tetragonal Pb2BrClF2 (space group P4/nmm, tetragonal) / r2SCAN+rVV10 / magnetic moment 0.00 μB per atom
monoclinic Ca3Cu12FeSn16O48 (space group Cm, monoclinic) / HSE (remark: the magnetic order is undecided) / largest atomic moment 3.46 μB / magnetisation 0.10 T / lead of parallel spins over the best other order -1 meV per magnetic atom
orthorhombic SrLa3MgAlO8 (space group Amm2, orthorhombic) / HSE / theoretical least direct gap 4.34 eV / theoretical band gap with spin-orbit coupling 4.19 eV / density 6.21 g/cm³ / energy above competing phases 19 meV/atom
Mg2TiO4 (space group P4122) / r²SCAN / magnetic moment 0.00 μB per atom
tetragonal HgBeSe2 (space group P-4m2, tetragonal), (210)-oriented surface / r2SCAN+rVV10 / surface energy 0.44 J/m²
monoclinic Y2O2(O2) (space group C2/m, monoclinic) / r²SCAN / formation energy -3.23 eV per atom
Zn35MnO36 (space group P3m1) / r²SCAN / electron mass in the lightest direction 0.20 mₑ / electron mass in the heaviest direction 0.20 mₑ / electrons' distance to the next band at their edge 2.67 eV / electrons' least distance to the next band, among the states near their edge 2.25 eV / distance from the electrons' edge to the other spin's 0.04 eV / hole mass in the lightest direction 6.57 mₑ
monoclinic Sr7Cu8MgO16 (space group C2/m, monoclinic) / HSEsol / magnetic moment 0.00 μB per atom
triclinic TbWO4Br (space group P-1, triclinic) / r²SCAN / bulk modulus 47 GPa
monoclinic AgPbCuTe3 (space group P21/m, monoclinic) / r2SCAN+rVV10 / shear modulus 14 GPa / Young's modulus 39 GPa
Ce2MgNi2 (space group P4/mbm) / r2SCAN+rVV10 / volume 20.0 Å³ per atom
tetragonal Sr2GaO4 (space group I4/mmm, tetragonal), (001)-oriented surface / r²SCAN / surface energy 0.71 J/m²
rhombohedral Sb2Se2S (space group R-3m, rhombohedral) / HSE / theoretical least direct gap 0.31 eV / theoretical band gap with spin-orbit coupling 0.18 eV; vs lab value: Sb2Se2S (alloy, Pnma): band gap 1.25 eV (nanostructure, optical absorption)
orthorhombic Ti3Si4 (space group Cmcm, orthorhombic) / GGA-PBEsol / bulk modulus 145 GPa
CuAu-ordered GaSb0.5As0.5 (space group P-4m2, tetragonal) / HSE / theoretical band gap 0.66 eV; vs lab value: GaSb0.5As0.5 (alloy, F-43m): band gap 0.81 eV
Mg2SnS4 (space group Pnma), (100) surface / r²SCAN / ionization energy 6.86 eV
Hf2S (space group P63/mmc) / GGA-PBEsol / shear modulus 80 GPa / Young's modulus 201 GPa
monoclinic Cd8Be8O15Se (space group C2, monoclinic) / G0W0 with the Bethe-Salpeter equation (from r2SCAN) / theoretical optical gap by G0W0 and the Bethe-Salpeter equation 2.38 eV / theoretical binding energy of the exciton that the optical gap counts 0.18 eV
rhombohedral Ba3Mo2O9 (space group R-3c, rhombohedral), (01-12)-oriented surface / HSE06, as a correction to r2SCAN / electron affinity by HSE06 2.60 eV / ionisation energy by HSE06 6.96 eV
tetragonal Ru5ZnSi4 (space group P4/mmm, tetragonal) / r²SCAN / shear modulus 94 GPa / Young's modulus 250 GPa
cubic MnRh3 (space group Pm-3m, cubic), (221)-oriented surface / r2SCAN+rVV10 / surface energy 2.63 J/m²
CaPd4Ge2 (space group P42/mnm) / r²SCAN / magnetic moment 0.00 μB per atom
rhombohedral ZrSnO3 (space group R-3, rhombohedral) / HSE06+D3 / formation energy -2.54 eV per atom
monoclinic CaReN3 (space group C2/c, monoclinic) / HSE / magnetic moment 0.00 μB per atom